Computed values

Formula; Symmetry; Case; Functional; Computed maximum gap around the Fermi energy [eV]; Computed gap between the highest occupied and lowest unoccupied levels [eV]; expt.
cuprite (Cu2O); -; V_{O}^0 center, 48-atom cell; HSEsol; 2.235; 2.235; undoped Cu2O (cuprite, Pn-3m): band gap 2.1 eV
ScZnInO4; R3m, no. 160; B atom occupying a Zn lattice site, 1 of 4 replaced; DFT (PBEsol); 1.770; 0.000; -
trigonal Cd3ZnS4; #156; -; DFT (PBEsol); 1.161; 1.161; -
Hf2ZrS4Se2; C2/m; -; HSE06@PBE; 1.623; 1.623; -
monoclinic Ga3Te2Se; #12; Cd_{Ga} center (next to 1 Ga, 2 Se and 1 Te), 1 in 18; PBE+D3(BJ); 0.681; 0.000; Ga3Te2Se (alloy, C2/m): band gap 1.78 eV (nanostructure, room-temperature photoluminescence)
orthorhombic MgCdZn4O6; #25; V_{O}^0 center (next to 1 Cd and 3 Zn), 24-atom cell; HSE06@PBE; 1.946; 1.946; -
monoclinic PtPdSe2S2; #14; -; HSE06@PBE; 1.094; 1.094; -
GeSi7; R3m; P substituting for Ge, 1 in 4; DFT-LDA; 0.397; 0.000; -